Simulation summary

| formula | space group | case | functional | heat of formation [eV per atom] | experiment |
|---|---|---|---|---|---|
| RhVO₄ (rhodium vanadate) | Cmm2, no. 35 | - | DFT-r2SCAN | -1.83 | - |
| Co₂ZrTl | Fm-3m, no. 225 | - | DFT-r2SCAN | -0.05 | - |
| Li₂Sr₄Mg₆N₇ | P-3m1, no. 164 | - | r2SCAN+rVV10 | -0.76 | - |
| BaGeTeO₆ | P-6c2, no. 188 | - | r2SCAN+rVV10 | -2.02 | - |
| Na₅Mn₃O₈ | P1, no. 1 | - | r2SCAN+U | -1.91 | - |
| MnFeSn₄ | P4/nbm, no. 125 | - | DFT-r2SCAN | 0.07 | - |
| CaCu2TeBr2 | C2/m | - | HSEsol | -1.20 | - |
| GdAu₂In₇ | I4/mmm, no. 139 | - | DFT-r2SCAN | -0.37 | - |
| LaRhIn₂ | Cmcm, no. 63 | - | DFT-PBE | -0.65 | - |
| RbLuMnSe₃ | Cmcm, no. 63 | - | r2SCAN+rVV10 | -1.63 | - |
| Zr₅CuAs₃ | P6₃/mcm, no. 193 | - | DFT-PBE | -0.88 | - |
| NaCa₂In | Fm-3m, no. 225 | - | DFT-r2SCAN | -0.34 | - |
| Ca₂Sn₂Ge₃O₁₂ | I4₁/acd, no. 142 | - | r2SCANh | -2.20 | - |
| CuW3Te2I3 | P-1 | - | r2SCAN+rVV10 | -0.03 | - |
| Na₂Nb₃B₁₂ | C2/m, no. 12 | - | DFT-PBE | -0.37 | - |
| Y2Ni17 | C2/m | - | DFT-PBE | -0.17 | - |
| KLaSe₄ | P4/nbm, no. 125 | - | DFT-PBE | -1.22 | - |
| NaMnSn₂S₆ | P312, no. 149 | - | DFT-PBE | -0.60 | - |
| Ba2TiO4 | P21/c | - | r2SCANh | -3.31 | formation enthalpy = -2243 kJ/mol |
| LiLuMo2O8 | I-4m2 | - | r2SCANh | -2.52 | - |
| TlLaSe₂ | P6₃/mmc, no. 194 | - | HSEsol | -1.58 | - |
| MgZrAu2 | Fm-3m | - | DFT-PBE | -0.62 | - |
| Na₂CdPb | F-43m, no. 216 | - | DFT-PBE | -0.16 | - |
| BaHgO₂ | R-3m, no. 166 | - | r2SCANh | -1.77 | - |
| PdPO4 | C2/c | - | DFT-r2SCAN | -1.50 | - |
| K₂Cu₂NiO₄ | C2/m, no. 12 | - | DFT-r2SCAN | -1.12 | - |
| Ta3Al2 | P4/mbm | no spin | DFT-PBE | -0.22 | - |
| TlCu2VO4 | P42/nmc | - | DFT-r2SCAN | -1.48 | - |
| TlZnPS₄ | I222, no. 23 | - | r2SCAN+rVV10 | -0.55 | - |
| CsFe3Sb5 | P6/mmm | - | DFT-r2SCAN | -0.09 | - |
| Li₂(HF)₂(HF₂)₂·H₂O | C2, no. 5 | - | r2SCAN+rVV10 | -1.94 | - |
| Sr2CaBi2Cu2O8 | I4/mmm | - | DFT-r2SCAN | -1.83 | - |